Simulation summary

* B1 InN: GGA-PBE cell volume per atom 13.0 A^3/atom; vs measured: InN (P63mc): volume = 15.39 Å³/atom (diffraction)
* Ta (Fm-3m, cubic): revPBE cell volume per atom 19.0 A^3/atom; vs measured: Ta (P-421m): volume = 18.44 Å³/atom (295 K, diffraction)
* Au1 Cu1 Sn2 (Imm2, orthorhombic): SevenNet-0 (machine-learned potential) cell volume per atom 21.6 A^3/atom
* As5 In8 P3 (Pm, monoclinic), Pm-ordered, unlike-pair fraction 54%: GGA-PBEsol cell volume per atom 27.0 A^3/atom
* Mo1 P3 Ta1 W1 (P3m1, trigonal): LDA cell volume per atom 14.5 A^3/atom
* Pt2 S1 Se1 (P-6m2, hexagonal): GGA-PBE cell volume per atom 18.0 A^3/atom
* C1 V1 W1 (Pmn21, orthorhombic), under uniaxial strain of +1.6% in the [100] direction: GGA-PBE cell volume per atom 11.9 A^3/atom
* C1 Hf1 N1 Nb1 (P3m1, trigonal): r²SCAN cell volume per atom 11.4 A^3/atom
* B2 CoAl, at 12 GPa: PW91 cell volume per atom 11.0 A^3/atom
* AuO2F6 (P-1), at 1.5 GPa: r2SCAN+D3(BJ) cell volume per atom 11.9 A^3/atom; vs measured: AuO2F6 (P-1) at ambient pressure: volume = 13.06 Å³/atom (diffraction)
* CoPd3 (P4/mmm): GGA-PBEsol cell volume per atom 13.8 A^3/atom
* C2 Hf2 N1 Ta1 (P-3m1, trigonal): GGA-PBE cell volume per atom 11.7 A^3/atom
* Hf1 N3 Nb1 Ti1 (P3m1, trigonal): WC cell volume per atom 10.5 A^3/atom
* SnTiO3 (Imma): GGA-PBE cell volume per atom 12.3 A^3/atom
* Mn1 N1 V1 (I41md, tetragonal), under uniaxial strain of +3% in the [100] direction: CHGNet 0.3.0 (machine-learned potential) cell volume per atom 10.5 A^3/atom
* As1 Se3 Tl3 (R3m, rhombohedral), +2% equibiaxial strain in (10-10): GGA-PBE cell volume per atom 31.9 A^3/atom; vs measured: unstrained As1 Se3 Tl3 (R3m): volume = 28.50 Å³/atom (diffraction)
* Ge1 O4 Zr1 (P-4m2, tetragonal): r²SCAN cell volume per atom 10.7 A^3/atom; vs measured: Ge1 O4 Zr1 (I41/a): volume = 10.41 Å³/atom (diffraction)
* Mg1 O6 Si2 Zn1 (R3, rhombohedral), under uniaxial strain of -1.2% in the [11-20] direction: PET-OMAD-S (machine-learned potential) cell volume per atom 8.9 A^3/atom
* B2 N1 P1 (P-6m2, hexagonal): rev-vdW-DF2 cell volume per atom 12.3 A^3/atom
* Al1 Sc1 (Fd-3m, cubic): r²SCAN cell volume per atom 19.3 A^3/atom
* Ge1 O2 Sn1 (Cmc21, orthorhombic), at 3 GPa: optB88-vdW cell volume per atom 15.7 A^3/atom
* O1 Zn1: revPBE cell volume per atom 12.5 A^3/atom; vs measured: volume = 11.90 Å³/atom (298 K, diffraction)
* wurtzite BP (P63mc): GGA-PBEsol cell volume per atom 11.5 A^3/atom; vs measured: BP (F-43m): volume = 11.77 Å³/atom (diffraction)
* As3 Cs1 Hg4 (P4/mmm, tetragonal): PET-OMat-S (machine-learned potential) cell volume per atom 29.5 A^3/atom
* Ge1 O4 Si1 (P21, monoclinic), under uniaxial strain of -1.5% in the [100] direction: GGA-PBEsol cell volume per atom 14.6 A^3/atom
* Mo1 S3 Se3 W2 (Cm, monoclinic), -1.6% equibiaxial strain in (001): PBE+D3(BJ) cell volume per atom 18.1 A^3/atom
* β-Si3N4 (P63/m, hexagonal), under uniaxial strain of +0.75% in the [0001] direction: non-SCC DFTB (tight binding) cell volume per atom 10.5 A^3/atom; vs measured: unstrained Si3N4 (P63/m): volume = 10.39 Å³/atom (150 K, diffraction)
* Ga2 Mg1 O4 (I4/mmm, tetragonal): SevenNet-l3i5 (machine-learned potential) cell volume per atom 11.0 A^3/atom
* Sn2GeSi (C2/m): LDA cell volume per atom 26.2 A^3/atom
* Al2 N1 P1 (P3m1, trigonal), -2% equibiaxial strain in (0001): r²SCAN cell volume per atom 14.5 A^3/atom
* As1 F1 Zn2 (R3m, rhombohedral): SevenNet-l3i5 (machine-learned potential) cell volume per atom 17.5 A^3/atom
* N2 O1 Zr2 (P1, triclinic): CHGNet 0.3.0 (machine-learned potential) cell volume per atom 13.2 A^3/atom